formula  space group  case  measured  functional  result
Ga1 Li1 S2  Fdd2  -  Ga1 Li1 S2 (Pna21): density = 2.94 g/cm³ (calculated X-ray density)  DFT (PBEsol)  volumetric mass density 2.909 g cm⁻³; average nearest-neighbour interatomic distance 2.329 Å
N1 Ru2  I4_1/amd  -  -  DFT (PBEsol)  volumetric mass density 10.81 g cm⁻³; average nearest-neighbour interatomic distance 2.016 Å; lattice constant a 4.023 Å; length of lattice vector c 8.205 Å; mean distance d_avg of the 3 nearest atoms from the Ru site 2.074 Å
cubic CsPbBr3  Pm-3m  -  a = 5.874 Å (perovskite, high-temperature form); CsPbBr3 (orthorhombic, Pnma): density = 4.87 g/cm³ (300 K)  DFT (PBEsol)  volumetric mass density 4.744 g cm⁻³; average nearest-neighbour interatomic distance 3.182 Å; lattice constant a 5.877 Å; mean distance d_avg of the 2 nearest atoms from the Br site 2.938 Å
Zr4Ni3P8  P-4m2  -  -  DFT (PBE)  volumetric mass density 5.731 g cm⁻³; average nearest-neighbour interatomic distance 2.456 Å; lattice constant a 3.602 Å; length of lattice vector c 17.61 Å; mean distance between the Zr site and its first-shell neighbors 2.804 Å
N4 Sc1 Ti3  Pm-3m  ε_biax = +2% in the (001) plane  -  DFT (PBE)  volumetric mass density 4.925 g cm⁻³; average nearest-neighbour interatomic distance 2.137 Å; minimum distance from N to its nearest neighbors 2.137 Å; longest N–neighbour distance in the first coordination sphere 2.197 Å; out-of-plane strain ε_⊥ for the (001) orientation -0.785 %
Ge1 Pd1 Pt1 Si1  Pm  -  -  DFT (PBE)  volumetric mass density 10.43 g cm⁻³; average nearest-neighbour interatomic distance 2.467 Å; lattice constant a 5.714 Å; lattice constant b 3.623 Å; length of lattice vector c 6.187 Å; ∠(a, c) of the conventional cell 90.18 deg
As1 Li3  P6_3/mmc  -  density = 2.45 g/cm³ (Na3As type, X-ray density), a = 4.39, c = 7.81 Å (Na3As type)  DFT (PBE)  volumetric mass density 2.474 g cm⁻³; average nearest-neighbour interatomic distance 2.548 Å; lattice constant a 4.364 Å; length of lattice vector c 7.790 Å; mean distance d_avg of the 11 nearest atoms from the As site 2.705 Å
Cd1 Te2 Zn1  P-4m2  -  -  DFT (PBEsol)  volumetric mass density 5.854 g cm⁻³; average nearest-neighbour interatomic distance 2.678 Å; lattice constant a 4.415 Å; length of lattice vector c 6.302 Å; mean distance d_avg of the 4 nearest atoms from the Cd site 2.785 Å
Cr4 I4 O1 S3  Pmm2  -  -  rev-vdW-DF2  volumetric mass density 4.746 g cm⁻³; average nearest-neighbour interatomic distance 2.417 Å; lattice constant a 3.608 Å; lattice constant b 4.555 Å; length of lattice vector c 17.62 Å; mean distance d_avg of the 2 nearest atoms from the I site 2.697 Å
O4 Ti1 V1  Cmmm  -  -  DFT (PBE)  volumetric mass density 4.353 g cm⁻³; average nearest-neighbour interatomic distance 1.934 Å; lattice constant a 6.513 Å; lattice constant b 6.573 Å; length of lattice vector c 2.901 Å; min. NN distance for V 1.925 Å
C4 Ge1 Si3  Pmm2  -  -  DFT (PBEsol)  volumetric mass density 3.941 g cm⁻³; average nearest-neighbour interatomic distance 1.898 Å; lattice constant a 3.126 Å; lattice constant b 6.253 Å; length of lattice vector c 4.417 Å; mean distance d_avg of the 4 nearest atoms from the Ge site 1.971 Å
β-SrSi2  I41/amd  -  density = 3.51 g/cm³ (α-ThSi2 type, high-pressure high-temperature synthesised form, X-ray diffraction), a = 4.438, c = 13.83 Å (α-ThSi2 type)  DFT (PBE)  volumetric mass density 3.465 g cm⁻³; average nearest-neighbour interatomic distance 2.624 Å; lattice constant a 4.460 Å; length of lattice vector c 13.86 Å; mean distance between the Si site and its first-shell neighbors 2.335 Å
Ga2 Se1 Te1  P3m1  -  -  PBE+D3(BJ)  volumetric mass density 5.268 g cm⁻³; average nearest-neighbour interatomic distance 2.517 Å; lattice constant a 3.934 Å; length of lattice vector c 32.55 Å
CaSnZr2O6  P4/mmm  -  -  DFT (PBE)  volumetric mass density 5.068 g cm⁻³; average nearest-neighbour interatomic distance 2.238 Å; lattice constant a 4.151 Å; length of lattice vector c 8.314 Å; mean distance d_avg of the 12 nearest atoms from the Sn site 2.978 Å
orthorhombic perovskite BaTiO3  -  -  a = 3.99, b = 5.669, c = 5.682 Å (diffraction, on the paper's own axes); BaTiO3 (phase not stated): density = 6.02 g/cm³ (with 0.45 wt% Fe2O3)  DFT (PBEsol)  volumetric mass density 6.057 g cm⁻³; average nearest-neighbour interatomic distance 2.067 Å; lattice constant a 3.956 Å; lattice constant b 5.674 Å; length of lattice vector c 5.696 Å; min. NN distance for Ti 1.864 Å
Ge3 N8 Sn3  R3  -  -  DFT (PBE)  volumetric mass density 6.023 g cm⁻³; average nearest-neighbour interatomic distance 1.911 Å; lattice constant a 10.19 Å; length of lattice vector c 6.313 Å; mean distance d_avg of the 4 nearest atoms from the Sn site 2.038 Å